DFT results

intermetallic MoCo$_3$(111) surface in Pm$\bar{3}$m, slab thickness = 4.1 Å by PBEsol => surface energy per unit area 2.75 J m⁻²
Ga$_2$PSb(11$\bar{2}$0) surface in P3m1, slab thickness = 6.1 Å by LDA => ionization energy 5.17 eV
Al$_5$PAs$_4$ in R3m by PBE => C$_{13}$ 34.80 GPa, C$_{33}$ 141.0 GPa, C$_{44}$ 36.38 GPa, ν$_{VRH}$ 0.255, Vickers hardness (empirical model) 6.217 GPa, longitudinal acoustic velocity (polycrystalline average) 6.097 km s⁻¹
Hf$_3$NbS$_8$ (hafnium niobium sulfide) in P2/m, neutral Hf vacancy defect (Vac$_{Hf}$) (site 1 of 3), 24-atom cell, μ$_i$ = μ$_i$(pure element) by PBEsol (remark: doubtful: it includes the strain energy of another functional's geometry) => formation enthalpy 8.85 eV
In$_2$Ga$_2$AsPSb$_2$ in Cm by PBE+D3 (remark: doubtful: it includes the strain energy of another functional's geometry) => E$_{mix}$ (ref. InGaAsSb and InGaPSb, both Cm) 9.099 meV/atom
MnP-type nickel monosilicide(100) surface, slab thickness = 7.8 Å by PBE => vacuum work function 4.84 eV; vs expt.: NiSi (Pnma): work function = 4.84 eV (approximate value)
Au in Fm-3m, (111) surface, 9.5 Å film by r2SCAN+D3(BJ) => calculated bandgap 0.00 eV; vs expt.: bulk Au (Fm-3m): band gap = 0 eV (a metal, no gap)
scandium aluminate in R3c by SevenNet-l3i5 (machine-learned potential) => ΔE$_f$ -3.23 eV atom⁻¹
sodium bismuth fluoride(11$\bar{2}$0) surface in R$\bar{3}$m, slab thickness = 8.2 Å by PBE0@PBE => calculated bandgap 6.58 eV
CrGeTe$_2$(001) surface in Pnnm, slab thickness = 8.1 Å by HSE06 => magnetic moment 1.00 μB per atom
Sr2CN2Cl2 in C2/m, (010) surface, 6.3 Å film by HSE06@PBE => calculated minimum direct band gap 4.088 eV
TiNiSi$_2$ (titanium nickel silicide) in Pmn2$_1$, (100) surface plane, slab thickness = 7.6 Å by LDA => surface energy per unit area 1.78 J m⁻²
SnSSe in P3m1, atomically thin sheet, 4 ML by LDA => cleavage energy 0.23 J m⁻²
HfSSe in C2/m by PBE+D3(BJ) => directional harmonic mean hole mass ⟨1/m$_h$*⟩⁻¹ 0.278 mₑ
LiAgBi2I8 in C2/m by MS2 (remark: doubtful: it includes the strain energy of another functional's geometry) => E$_{mix}$ (ref. AgBiI$_4$ and LiBiI$_4$, both Imma) 0.566 meV/atom
CoNiGeSi in Pmc21, (010) surface, 17.7 Å film by AM05 => DOS within ~0.2 eV of E$_F$ 0.386 states/eV per atom
geikielite (magnesium metatitanate) in R$\bar{3}$, substitutional N on the O site (N$_{O}$), 16.7% N-doped by LDA+U => net μ$_{spin}$ per cell 1 μ_B, largest local spin magnetic moment μ$_{spin}$ 0.557 μ_B
Pb6S5Se in P2/m, (110) surface, 3.7 Å film by MACE-MPA-0 (machine-learned potential) => surface energy per unit area 0.37 J m⁻²
SnGeO$_4$(001) surface in P$\bar{4}$2$_1$m, slab thickness = 12.2 Å by PBEsol (remark: doubtful: the gap is so narrow that the bands may be crossed or inverted) => calculated minimum direct band gap 0.081 eV
Sn$_2$SeS in P4/mmm by revPBE (remark: doubtful: the cell and its end members may not have kept one structure) => E$_{mix}$ (ref. SnSe and SnS, both Fm$\bar{3}$m) 16.27 meV/atom
C14 ScMn$_2$(10$\bar{1}$0) surface in P6$_3$/mmc, slab thickness = 12.6 Å by RPBE (remark: doubtful: it includes the strain energy of another functional's geometry) => surface energy per unit area 2.01 J m⁻²
intermetallic SmCd(110) surface in Pm$\bar{3}$m, slab thickness = 5.5 Å by r²SCAN (remark: doubtful: it includes the strain energy of another functional's geometry) => surface energy per unit area 0.61 J m⁻²
ZrTiSi$_2$ (zirconium titanium silicide) in Pmc2$_1$, neutral Ti vacancy defect (Vac$_{Ti}$), 32-atom cell, μ$_i$ = μ$_i$(pure element) by PBEsol => formation enthalpy 3.61 eV
PtPd2NiSi4 in Pm, neutral Si vacancy (site 3 of 4), 32-atom cell by RPBE => DOS within ~0.4 eV of E$_F$ 0.284 states/eV per atom
intermetallic AuGa in Pnma, substitutional Si on the Ga site (Si$_{Ga}$), 25% Si-doped by PBE (remark: doubtful: the k-mesh, or the interpolation on it, may be too coarse) => DOS within ~0.4 eV of E$_F$ 0.302 states/eV per atom
intermetallic YMnAl in P4/nmm by LDA (remark: doubtful: it includes the strain energy of another functional's geometry) => ΔE$_f$ -0.11 eV atom⁻¹
TaSi3C4 in P-43m by BLYP (remark: doubtful: it includes the strain energy of another functional's geometry) => E$_{mix}$ (ref. SiC and TaC, both F$\bar{4}$3m) 327.0 meV/atom
intermetallic RuNi$_2$Cu$_2$(001) surface in C2/m, slab thickness = 8.1 Å by PBEsol => DOS within ~0.2 eV of E$_F$ 1.111 states/eV per atom, spin polarization near E$_F$ -7.78 %, largest local spin magnetic moment μ$_{spin}$ 0.763 μ_B
α-lithium nitride, substitutional C on the N site (C$_{N}$), (0001)-oriented, in-plane biaxial strain of +1%, 1 of 8 sites doped by HSE06 => calculated max. energy gap near E$_F$ 0.699 eV, calculated highest occupied to lowest unoccupied eigenvalue gap 0.000 eV, net μ$_{spin}$ per cell 1 μ_B, largest local spin magnetic moment μ$_{spin}$ 0.489 μ_B; vs expt.: undoped Li3N (hexagonal alpha-Li3N, P6/mmm): band gap = 2.18 eV (single crystal, optical measurement)
Sn$_3$Si$_5$ (tin silicide) in R3m, substitutional Al on the Sn site (Al$_{Sn}$) (site 1 of 3), substituted fraction x = 1/12 by PBE => DOS within ~0.4 eV of E$_F$ 0.114 states/eV per atom
Bi$_2$Te$_2$S in R$\bar{3}$m, atomically thin sheet, 2 ML by LDA => ionization energy 5.33 eV
InGaAl2Se6 in R3 by LAK (remark: doubtful: the average over energy may be far from the value at the Fermi level itself, and can even change the other way) => DOS within ~0.4 eV of E$_F$ 0.004 states/eV per atom